crystal & symmetry & functional & DOS within ~0.2 eV of E$_{F}$ [states/eV per atom] & ⟨v$_{F}$⟩ [10⁵ m/s] & spin polarisation of the electronic states near the Fermi level [%] & largest atomic spin magnetic moment [μB] & experiment \\
\hline
L21 AlCo$_{2}$Ta & - & TASK & 0.192 & 5.219 & 99.72 & 1.247 & ordered moment 0.75 μB (for Co) \\
WRuCo2 & I-4m2 & TASK & 0.946 & 3.419 & -47.27 & 1.674 & - \\